Computed values

r2SCAN+U run on CsLi2FeF6 (Immm) finished: total magnetic moment per atom = 0.00 μ_B/atom
DFT (r2SCAN) run on orthorhombic tantalum tetraboride (#63) finished: mass density = 9.05 g/cm³, energy above the convex hull of competing phases = 153 meV atom⁻¹, cohesive energy = 6.87 eV/atom, density of states at the Fermi level = 0.21 per eV per atom
r2SCAN+U run on orthorhombic MgCoMnF6 (#35) finished: cell volume per atom = 11.9 Å³/atom
DFT (r2SCAN) run on orthorhombic ordered Cs0.5K0.5USi2O7 (#38) finished: mass density = 4.44 g/cm³, energy above the convex hull of competing phases = 15 meV atom⁻¹, cohesive energy = 6.34 eV/atom
PBEsol+DMFT at 600 K with a fixed double counting, paramagnetic run on FeNiP (I-4m2), double counting: fixed, kelvin: 600 finished: band gap of the paramagnetic state from DMFT = 0.0 eV, DMFT mass enhancement = 1.6, γ per formula unit (DMFT) = 8.8 mJ/(mol K²), largest long-lived local moment along one axis in paramagnetic DMFT = 0.5 μ_B, largest instantaneous local magnetic moment along one axis from DMFT = 1.82 μ_B
r2SCAN+U run on monoclinic Mg3Ni2Ga2O8 (#12) finished: formation energy from the elements = -2.23 eV/atom
DFT (r2SCAN) run on La2MgZrO6 (R-3) finished: mass density = 6.16 g/cm³, energy above the convex hull of competing phases = 24 meV atom⁻¹, cohesive energy = 6.81 eV/atom
r2SCAN+U run on cubic Li2MnF4 (#227) finished: maximum local magnetic moment = 4.06 μ_B, magnetization = 0.00 T, magnetic energy difference ΔE = E_other − EFM (lowest-energy other order) = -9 meV per magnetic atom
DFT (PBE) run on ZrBr (R3m) finished: maximum local magnetic moment = 0.34 μ_B, magnetization = 0.05 T, spin polarization ratio at the Fermi energy (absolute value) = 11 %, magnetic energy difference ΔE = E_other − EFM (lowest-energy other order) = 2 meV per magnetic atom
DFT (r2SCAN) run on monoclinic K3PrO3 (#12) (remark: 4f levels left out) finished: calculated band gap = 2.36 eV
DFT (PBE) run on tetragonal Sc2VIr5B2 (#127) finished: calculated band gap = 0.00 eV
hybrid DFT (HSE06) run on tetragonal sodium tetrathiophosphate (#114) finished: calculated band gap = 3.37 eV; vs expt.: band gap = 4.05 eV (powder, UV-vis diffuse reflectance)
DFT (r2SCAN) run on monoclinic rhenium(IV) oxide (#14) finished: mass density = 11.53 g/cm³, energy above the convex hull of competing phases = 90 meV atom⁻¹, cohesive energy = 5.96 eV/atom, density of states at the Fermi level = 0.40 per eV per atom; vs expt.: ReO2 (orthorhombic, Pbcn): density = 11.4 g/cm³ (high-temperature form)
HSEsol run on orthorhombic LiBaBr3 (#62) finished: cell volume per atom = 28.2 Å³/atom
hybrid DFT (HSE06) run on rhombohedral LiSiON (#160) finished: calculated direct band gap = 6.31 eV, mass density = 2.85 g/cm³
r2SCAN+rVV10 run on monoclinic K2Cu2ThS4 (#12) finished: formation energy from the elements = -1.43 eV/atom
DFT (r2SCAN) run on ZrFe4P2 (P42/mnm), no spin finished: calculated band gap = 0.00 eV
hybrid DFT (HSE06) run on tetragonal CsAgH2 (#122) finished: calculated direct band gap = 3.50 eV, mass density = 5.07 g/cm³
a test of r2SCAN+U's magnetic order (no splitting calculated) run on kagome-staircase nickel orthovanadate finished: average altermagnetic splitting ⟨ΔE⟩ from HSE06 = 0.000 eV
PBEsol, quasi-harmonic to first order run on AlCrO3 (R-3) finished: average linear thermal expansion coefficient at room temperature (PBEsol) = 5.6 ppm/K, average linear thermal expansion coefficient from 300 to 1000 K calculated with PBEsol = 7.5 ppm/K, Grüneisen γ (PBEsol, 300 K) = 1.23
B3LYP run on rhombohedral Ac2NiMnO6 (#148) finished: calculated band gap = 2.94 eV
DFT (r2SCAN) run on Mn3SeS2 (Cmc21) finished: total magnetic moment per atom = 0.00 μ_B/atom
DFT (PBE) run on cubic double perovskite barium magnesium rhenium oxide finished: maximum local magnetic moment = 0.42 μ_B, magnetization = 0.08 T, spin polarization ratio at the Fermi energy (absolute value) = 81 %, magnetic energy difference ΔE = E_other − EFM (lowest-energy other order) = 3 meV per magnetic atom; vs expt.: saturation moment per atom = 0.0307 μB (2 K, magnetometry at 7 T along the easy [110] axis)
DFT (r2SCAN) run on monoclinic FeScO2(OH)2 (#4) finished: maximum local magnetic moment = 3.81 μ_B, magnetization = 0.00 T, magnetic energy difference ΔE = E_other − EFM (lowest-energy other order) = -152 meV per magnetic atom
hybrid DFT (HSE06) run on tetragonal Rb3HgClF4 (#123) finished: calculated band gap = 3.91 eV
DFT (PBE) run on orthorhombic Ta2WNi2B (#63) finished: mass density = 14.20 g/cm³, energy above the convex hull of competing phases = 51 meV atom⁻¹, cohesive energy = 7.14 eV/atom, density of states at the Fermi level = 0.46 per eV per atom
hybrid DFT (HSE06) run on tetragonal Tl2ScInSe4 (#121) finished: calculated band gap = 1.39 eV
DFT (r2SCAN) run on tetragonal La2YMn3P3O3 (#129) finished: formation energy from the elements = -2.22 eV/atom
G₀W₀@r2SCAN (with r2SCAN's spin-orbit coupling added) run on rhombohedral NaTl2YCl6 (#148) finished: calculated smallest direct gap from G0W0 with spin-orbit coupling = 6.43 eV, calculated difference between the direct and fundamental band gaps (G0W0+SOC) = 0.00 eV
DFT (PBE) run on CrSi (Pm-3m), no spin finished: cell volume per atom = 11.8 Å³/atom; vs expt.: CrSi (P213): volume = 12.33 Å³/atom (diffraction)
HSEsol run on orthorhombic CaMg3Te4 (#31) finished: cell volume per atom = 35.4 Å³/atom
DFT (r2SCAN) run on Er2NiSb2 (R3m) finished: cell volume per atom = 23.9 Å³/atom